Calculated properties

HISS gives KHCl2 [R-3m] (lattice fixed to that of KHBr2) an elastic tensor component C33 of 14.98 GPa, an elastic tensor component C44 of 2.24 GPa, a Poisson's ratio from the Hill-averaged bulk and shear moduli of 0.197, a polycrystalline longitudinal elastic wave velocity v_l of 2.448 km/s, a polycrystalline shear wave velocity of 1.504 km/s and a Debye temperature Θ_D from the average sound velocity of 148.5 K.
As measured, CO2 (Pa-3) has a Poisson's ratio of 0.26 (80 K). DFT (LDA) gives CO2 [P42/mnm] an elastic tensor component C33 of 26.75 GPa, an elastic tensor component C44 of 13.77 GPa and a Poisson's ratio from the Hill-averaged bulk and shear moduli of 0.291.
DFT-PBEsol gives Cu3NiBa2Si2 [P3m1] an elastic tensor component C33 of 107.0 GPa, an elastic tensor component C44 of 11.96 GPa and a Poisson's ratio from the Hill-averaged bulk and shear moduli of 0.317.
DFT-PBEsol gives magnesium orthogermanate [I-42d] an elastic tensor component C33 of 100.3 GPa and an elastic tensor component C44 of 58.85 GPa.
DFT-PBEsol predicts that Ag3ZnCu2Lu6 [I4mm] has an elastic tensor component C33 of 114.8 GPa, an elastic tensor component C44 of 46.03 GPa, a Poisson's ratio from the Hill-averaged bulk and shear moduli of 0.320, a polycrystalline longitudinal elastic wave velocity v_l of 3.485 km/s, a polycrystalline shear wave velocity of 1.794 km/s and a Debye temperature Θ_D from the average sound velocity of 219.2 K.
DFT-PBEsol predicts that Hf2RuGe2 [P4/mbm] has an elastic tensor component C33 of 250.8 GPa, an elastic tensor component C44 of 108.1 GPa, a Poisson's ratio from the Hill-averaged bulk and shear moduli of 0.297, a polycrystalline longitudinal elastic wave velocity v_l of 4.903 km/s, a polycrystalline shear wave velocity of 2.632 km/s and a Debye temperature Θ_D from the average sound velocity of 342.1 K.
DFT (r2SCAN) gives Ru2SrSe6 [P-31m] an elastic tensor component C33 of 88.84 GPa, an elastic tensor component C44 of 47.69 GPa, a Poisson's ratio from the Hill-averaged bulk and shear moduli of 0.293, a polycrystalline longitudinal elastic wave velocity v_l of 4.526 km/s, a polycrystalline shear wave velocity of 2.449 km/s and a Debye temperature Θ_D from the average sound velocity of 286.8 K.
DFT (r2SCAN) gives AlCdPd2Sr [I-4m2] an elastic tensor component C33 of 111.5 GPa, an elastic tensor component C44 of 24.13 GPa, a Poisson's ratio from the Hill-averaged bulk and shear moduli of 0.376, a polycrystalline longitudinal elastic wave velocity v_l of 3.885 km/s, a polycrystalline shear wave velocity of 1.731 km/s and a Debye temperature Θ_D from the average sound velocity of 208.9 K.
DFT (r2SCAN) gives Ba3CaS4 [P4/mmm] an elastic tensor component C33 of 104.0 GPa, an elastic tensor component C44 of 20.70 GPa, a Poisson's ratio from the Hill-averaged bulk and shear moduli of 0.253, a polycrystalline longitudinal elastic wave velocity v_l of 4.636 km/s, a polycrystalline shear wave velocity of 2.666 km/s and a Debye temperature Θ_D from the average sound velocity of 280.7 K.
PBEsol+D3 predicts that AlInSi2Te6 [P312] has an elastic tensor component C33 of 39.06 GPa, an elastic tensor component C44 of 11.95 GPa and a Poisson's ratio from the Hill-averaged bulk and shear moduli of 0.258.
hybrid DFT (HSE06) gives Cu2Au3Ba [P6/mmm] (lattice fixed to that of BaPt3Cu2) an elastic tensor component C33 of 212.5 GPa, an elastic tensor component C44 of 44.42 GPa, a Poisson's ratio from the Hill-averaged bulk and shear moduli of 0.357, a polycrystalline longitudinal elastic wave velocity v_l of 3.918 km/s, a polycrystalline shear wave velocity of 1.847 km/s and a Debye temperature Θ_D from the average sound velocity of 235.4 K.
DFT (r2SCAN) gives GaMg7 [P-6m2] an elastic tensor component C33 of 65.13 GPa, an elastic tensor component C44 of 20.29 GPa, a Poisson's ratio from the Hill-averaged bulk and shear moduli of 0.324, a polycrystalline longitudinal elastic wave velocity v_l of 5.321 km/s, a polycrystalline shear wave velocity of 2.718 km/s and a Debye temperature Θ_D from the average sound velocity of 327.1 K.
hybrid DFT (HSE06) predicts that Sn4PtNiFe2Ta4 [I-4] has an elastic tensor component C33 of 319.9 GPa, an elastic tensor component C44 of 84.18 GPa, a Poisson's ratio from the Hill-averaged bulk and shear moduli of 0.291, a polycrystalline longitudinal elastic wave velocity v_l of 5.007 km/s, a polycrystalline shear wave velocity of 2.717 km/s and a Debye temperature Θ_D from the average sound velocity of 344.6 K.
DFT-PBEsol gives InRu4Mg5 [P4/mmm] an elastic tensor component C33 of 101.8 GPa, an elastic tensor component C44 of 65.21 GPa and a Poisson's ratio from the Hill-averaged bulk and shear moduli of 0.304.
DFT (r2SCAN) predicts that Al3Fe2RhZr3 [P-62m] has an elastic tensor component C33 of 180.3 GPa, an elastic tensor component C44 of 87.36 GPa, a Poisson's ratio from the Hill-averaged bulk and shear moduli of 0.332, a polycrystalline longitudinal elastic wave velocity v_l of 5.947 km/s, a polycrystalline shear wave velocity of 2.984 km/s and a Debye temperature Θ_D from the average sound velocity of 394.4 K.
DFT-PBEsol predicts that Al3Ru4W [I4/mmm] has an elastic tensor component C33 of 424.8 GPa, an elastic tensor component C44 of 124.4 GPa, a Poisson's ratio from the Hill-averaged bulk and shear moduli of 0.279, a polycrystalline longitudinal elastic wave velocity v_l of 6.444 km/s, a polycrystalline shear wave velocity of 3.570 km/s and a Debye temperature Θ_D from the average sound velocity of 496.7 K.
DFT-PBEsol predicts that ordered In0.5Al0.5BAs2 [I-42m] has an elastic tensor component C33 of 173.6 GPa, an elastic tensor component C44 of 64.10 GPa, a Poisson's ratio from the Hill-averaged bulk and shear moduli of 0.250, a hardness (Vickers, empirical estimate) of 8.065 GPa, a polycrystalline longitudinal elastic wave velocity v_l of 5.629 km/s and a polycrystalline shear wave velocity of 3.249 km/s.
vdW-DF-cx predicts that NbNaTe2 [P-6m2] has an elastic tensor component C33 of 89.64 GPa, an elastic tensor component C44 of 20.03 GPa, a Poisson's ratio from the Hill-averaged bulk and shear moduli of 0.271, a polycrystalline longitudinal elastic wave velocity v_l of 3.833 km/s, a polycrystalline shear wave velocity of 2.148 km/s and a Debye temperature Θ_D from the average sound velocity of 241.3 K.
hybrid DFT (HSE06) gives Ac2SeH4 [R-3m] (lattice fixed to that of Ac2SH4) an elastic tensor component C33 of 138.8 GPa, an elastic tensor component C44 of 31.46 GPa, a Poisson's ratio from the Hill-averaged bulk and shear moduli of 0.265, a polycrystalline longitudinal elastic wave velocity v_l of 4.160 km/s, a polycrystalline shear wave velocity of 2.354 km/s and a Debye temperature Θ_D from the average sound velocity of 306.6 K.
HSEsol predicts that PbPd5Ge [P4/mmm] has an elastic tensor component C33 of 243.2 GPa, an elastic tensor component C44 of 70.72 GPa, a Poisson's ratio from the Hill-averaged bulk and shear moduli of 0.336, a polycrystalline longitudinal elastic wave velocity v_l of 4.583 km/s, a polycrystalline shear wave velocity of 2.280 km/s and a Debye temperature Θ_D from the average sound velocity of 302.4 K.
LDA+U predicts that osmium tetraoxide [I-42m] has an elastic tensor component C33 of 46.61 GPa, an elastic tensor component C44 of 17.52 GPa and a Poisson's ratio from the Hill-averaged bulk and shear moduli of 0.250.
DFT-PBEsol gives Hf3Ta3In2 [I4mm] an elastic tensor component C33 of 158.2 GPa, an elastic tensor component C44 of 90.86 GPa, a Poisson's ratio from the Hill-averaged bulk and shear moduli of 0.303, a polycrystalline longitudinal elastic wave velocity v_l of 3.943 km/s, a polycrystalline shear wave velocity of 2.096 km/s and a Debye temperature Θ_D from the average sound velocity of 258.0 K.
DFT (r2SCAN) predicts that SrTeWO6 [P3] (on the lattice of BaTeWO6) has an elastic tensor component C33 of 44.51 GPa, an elastic tensor component C44 of 21.03 GPa, a Poisson's ratio from the Hill-averaged bulk and shear moduli of 0.275, a polycrystalline longitudinal elastic wave velocity v_l of 3.585 km/s, a polycrystalline shear wave velocity of 1.996 km/s and a Debye temperature Θ_D from the average sound velocity of 261.1 K.
DFT (r2SCAN) predicts that Li4Lu [I4/m] has an elastic tensor component C33 of 31.00 GPa, an elastic tensor component C44 of 12.86 GPa, a Poisson's ratio from the Hill-averaged bulk and shear moduli of 0.286, a polycrystalline longitudinal elastic wave velocity v_l of 3.285 km/s, a polycrystalline shear wave velocity of 1.798 km/s and a Debye temperature Θ_D from the average sound velocity of 213.4 K.